Computed values

GeSi5 (P3m1) by PET-MAD-S 1.6 (machine-learned potential) => lattice thermal conductivity at room temperature, averaged over x, y and z 70.22 W/(m K), in-plane (⊥ c) lattice thermal conductivity at room temperature 80.58 W/(m K), lattice thermal conductivity parallel to c (300 K) 49.52 W/(m K), directionally averaged lattice thermal conductivity at room temperature without isotope scattering 79.47 W/(m K)
rocksalt BaO (Fm-3m) by PET-MAD-S 1.6 (machine-learned potential) => lattice thermal conductivity at room temperature, averaged over x, y and z 3.324 W/(m K), directionally averaged lattice thermal conductivity at room temperature without isotope scattering 3.328 W/(m K); vs experimental value: thermal conductivity 3 W/(m K) (300 K, experimental value quoted from Landolt-Börnstein)
CdHg4Te5 (Imm2) by r2SCAN (remark: doubtful) => lattice thermal conductivity at room temperature, averaged over x, y and z 0.811 W/(m K), directionally averaged lattice thermal conductivity at room temperature without isotope scattering 0.812 W/(m K)
MgZnTe2 (P-4m2), +1.2% uniaxial deformation along [001] by PET-MAD-S 1.6 (machine-learned potential) => lattice thermal conductivity at room temperature, averaged over x, y and z 15.10 W/(m K), in-plane (⊥ c) lattice thermal conductivity at room temperature 15.85 W/(m K), lattice thermal conductivity parallel to c (300 K) 13.61 W/(m K), directionally averaged lattice thermal conductivity at room temperature without isotope scattering 15.82 W/(m K)